Simulation summary

We ran DFT-PBE on an ordered AlP₀.₅As₀.₂₅Sb₀.₂₅(010) slab (No. 8) (10.1-Å-thick slab) and found that its surface energy per unit area is 0.6 J/m^2. When aluminum-site lead (site 1 of 4) in Al₅Ti₃ (No. 47) (site fraction 1/20) is calculated with PET-OMAD-S (machine-learned potential), the substitution energy is 1.1 eV. When W4MoS10 (Cm) is calculated with vdW-DF2, the harmonic average of the effective mass of holes over crystal directions is 0.631 m_e. When an ordered AlP₀.₄As₀.₆(112̄0) slab (No. 160) (4.0-Å-thick slab) is calculated with DFT-PBE, the surface energy per unit area is 0.6 J/m^2. When a CN₂Nb₂Ti(010) slab (No. 44) (6.5-Å-thick slab) is calculated with PET-MAD-S 1.6 (machine-learned potential), the surface energy per unit area is 1.4 J/m^2. When a CHfNNb(112̄0) slab (No. 160) (4.8-Å-thick slab) is calculated with DFT-PBEsol (remark: doubtful), the density of states N(E) averaged over approximately EF ± 0.2 eV is 0.436 states/eV per atom. We ran DFT-PBEsol on a hexagonal BiNa₃(0001) slab (No. 194) (14.4-Å-thick slab) and found that its electron affinity is 2.8 eV. We ran DFT-PBEsol on Ga3PAs2 (Imm2) and found that its mean atomic volume is 22 Å3/atom. When arsenic-site tellurium in AsS₃Tl₃ (No. 160) (site fraction 1/4) is calculated with DFT-PBEsol, the computed widest DOS gap near the Fermi level EF is 0.553 eV and the computed HOMO-LUMO gap is 0.000 eV. When a sheet of Ga2SeS is calculated with DFT-r2SCAN, the a-axis length is 3.679 Å, the average nearest-neighbor distance is 2.399 Å, the vertical height h between the lowest and highest atoms is 4.667 Å and the mean interatomic distance between selenium and its 3 nearest neighbouring atoms is 2.438 Å. We ran DFT (LDA) on a 2D sheet of HfS₂Se₂Sn (No. 10) (thickness of 4 layers) and found that its workfunction is 6.1 eV. When a neutral titanium vacancy in ordered Hf₀.₅Ti₀.₅N (No. 123) (cell size N_atoms = 32) is calculated with DFT-PBEsol, the density of states N(E) averaged over approximately EF ± 0.4 eV is 0.386 states/eV per atom. We ran PBE+D3(BJ) on ordered SbIn₀.₅Ga₀.₅Se₂Te (No. 8) (remark: doubtful) and found that its density of states N(E) averaged over approximately EF ± 0.4 eV is 0.268 states/eV per atom. When Co₃Cu (No. 221) is calculated with AM05 (remark: doubtful: it includes the strain energy of another functional's geometry), the E_form is 0.2 eV/atom. When Al₂As₂BInSb₂ (No. 38) is calculated with PET-OMAD-S (machine-learned potential), the G_Hill is 30.51 GPa, the VRH-averaged elastic modulus E is 78.16 GPa, the highest zone-center phonon frequency of the computed cell is 487.4 cm-1, the BAl₃Sb₂As₂–BIn₃Sb₂As₂ mixing energy (Amm2 endmembers as reference) is 14.89 meV per atom, the Voigt-Reuss-Hill Poisson ratio ν_VRH is 0.281 and the Vickers hardness HV from an empirical formula is 4.607 GPa. We ran DFT-PBEsol on an ordered Na₀.₅Li₀.₅C(100) slab (No. 44) (4.1-Å-thick slab) (remark: doubtful: it includes the strain energy of another functional's geometry) and found that its surface energy per unit area is 0.3 J/m^2. When an Au₃In(100) slab (No. 139) (6.2-Å-thick slab) is calculated with DFT-PBE (remark: doubtful), the density of states N(E) averaged over approximately EF ± 0.2 eV is 0.341 states/eV per atom. When an orthorhombic N₂SiZn(100) slab (5.2-Å-thick slab) is calculated with DFT (LDA), the electron affinity is 3.2 eV. When a neutral As vacancy in Al2PAs (R3m) (under +1.2% of biaxial strain in the (0001) plane ({111} on the underlying cubic axes), 52-atom cell) is calculated with rSCAN, the total spin magnetic moment of the cell is 1 Bohr magnetons and the maximum local spin moment is 0.142 Bohr magnetons. We ran HSE06@PBE on S₄Se₂Sn₃ (No. 2) and found that its computed direct band gap is 1.811 eV. When a FeHgPt₂(110) slab (No. 123) (8.1-Å-thick slab) is calculated with DFT (LDA), the density of states N(E) averaged over approximately EF ± 0.2 eV is 0.721 states/eV per atom and the maximum local spin moment is 3.211 Bohr magnetons. We ran DFT (LDA) on a neutral zirconium vacancy (next to 3 C) in Al₂CNZr₄ (No. 164) (cell size N_atoms = 32) and found that its density of states N(E) averaged over approximately EF ± 0.4 eV is 0.510 states/eV per atom. We ran HSE06@PBE on a 2D sheet of ordered Sn₀.₅Ge₀.₅Sb₂Te₄ (No. 8) (number of layers: 1) and found that its computed band-gap energy is 0.4 eV. We ran DFT-PBEsol on NbO₅Ta (No. 11) and found that its a-axis length is 3.909 Å, its unit-cell parameter b is 3.829 Å, its c is 12.93 Å, its ρ_calc is 6.071 g/cc, its average nearest-neighbor distance is 1.880 Å and its conventional unit cell angle β is 90.52 degrees. We ran DFT-PBEsol on vacancy-ordered double perovskite I₆PtRb₂ and found that its a-axis length is 11.14 Å. Measurements on I6PtRb2 (Fm-3m) find a = 11.217 Å (diffraction). When a rock salt InN(001) slab (No. 225) (14.0-Å-thick slab) is calculated with DFT (LDA), the density of states N(E) averaged over approximately EF ± 0.2 eV is 0.079 states/eV per atom. We ran DFT-PBE on a neutral germanium vacancy (site 1 of 3) in CGeSi₂ (No. 156) (36-atom cell, chemical potentials of the pure elements) (remark: doubtful) and found that its defect formation energy is -0.3 eV. When CoNiSiSn (No. 99) is calculated with DFT-PBEsol (remark: doubtful), the density of states N(E) averaged over approximately EF ± 0.2 eV is 0.540 states/eV per atom. We ran SevenNet-0+D3(BJ) (machine-learned potential) on a neutral oxygen interstitial in orthorhombic Cd₂O₄Sn (28-atom cell, chemical potentials of the pure elements) and found that its defect formation energy is 1.6 eV. When a 2D sheet of Ga₆S₃SeTe₂ is calculated with MACE-MPA-0 (machine-learned potential), the highest zone-center phonon frequency of the computed cell is 282.4 cm-1. We ran AM05 on a wurtzite BeO(101̄0) slab (No. 186) (4.7-Å-thick slab) (remark: doubtful: it includes the strain energy of another functional's geometry) and found that its surface energy per unit area is 1.9 J/m^2. We ran DFT (LDA) on a Ca₂ClSb(112̄0) slab (No. 156) (4.6-Å-thick slab) and found that its electron affinity is 3.1 eV.